When hexagonal SrIn2As2 [P6_3/mmc, hexagonal] is calculated with LAK, the E_form is -0.79 eV atom⁻¹.
When fluorite-type TiH2 is calculated with AM05, the E_form is -0.52 eV atom⁻¹. Experimentally, TiH2 (Fm-3m) has a formation enthalpy of -144.4 kJ/mol (powder, experimental value quoted from a compilation).
We ran optB86b-vdW on rhombohedral Rh2O3 [R-3c, rhombohedral] and found that its E_form is -0.83 eV atom⁻¹. In experiments on Rh2O3 (phase not stated), the formation enthalpy is -91.5 kcal/mol (298 K).
When orthorhombic CsSmGeSe4 [P2_12_12_1, orthorhombic] is calculated with DFT-r2SCAN, the E_form is -1.37 eV atom⁻¹.
We ran DFT-PBE on BaHgS2 [Pmc21] and found that its E_form is -1.20 eV atom⁻¹.
When Sr-åkermanite (Sr2MgSi2O7) [P-42_1m, tetragonal] is calculated with PBE0, the E_form is -3.12 eV atom⁻¹. Experimentally, it has a formation enthalpy of -921.74 kcal/mol (298 K).
When orthorhombic BiO(IO3) [Pca2_1, orthorhombic] is calculated with DFT (LDA), the E_form is -1.06 eV atom⁻¹.
We ran DFT-PBE on trigonal Ba3MgNb2O9 [P-3m1, trigonal] and found that its E_form is -2.92 eV atom⁻¹.
When β-PbF2 is calculated with r2SCAN+rVV10, corrected for spin-orbit coupling, the E_form is -2.45 eV atom⁻¹. In experiments on it, the formation enthalpy is -161.6 kcal/mol (β, 298 K).
When CsCl-type RhGa is calculated with AM05, the E_form is -0.72 eV atom⁻¹. Experiment gives RhGa (Pm-3m) a formation enthalpy of -146.4 kJ/mol (powder, high-temperature direct synthesis calorimetry).
When orthorhombic KV4O10 [Cmcm, orthorhombic] is calculated with revTPSS, the E_form is -2.31 eV atom⁻¹.
We ran r2SCAN0 on layered LiCoO2 [R-3m, rhombohedral] and found that its E_form is -1.88 eV atom⁻¹. When it is measured, the formation enthalpy is -679.6 kJ/mol (powder, 300 K).
When orthorhombic SiP [Cmc2_1, orthorhombic] is calculated with r2SCAN-L, the E_form is -0.16 eV atom⁻¹. In the lab, SiP (Cmc21) shows a formation enthalpy of -15 kcal/mol, or -0.325 eV/atom.
When pyrochlore La2Zr2O7 is calculated with RPBE, the E_form is -3.32 eV atom⁻¹. Measurements on it find a formation enthalpy of -4102 kJ/mol (powder, 298 K, high-temperature oxide melt drop solution calorimetry).
When α-ThSi2-type LaSi2 [I4_1/amd, tetragonal] is calculated with HSEsol, the E_form is -0.74 eV atom⁻¹. In the lab, it shows a formation enthalpy of -44.4 kcal/mol (298 K).
We ran r2SCANh on ZnMoO4 [P-1] and found that its E_form is -1.97 eV atom⁻¹. Measurements on it find a formation enthalpy of -1139.7 kJ/mol.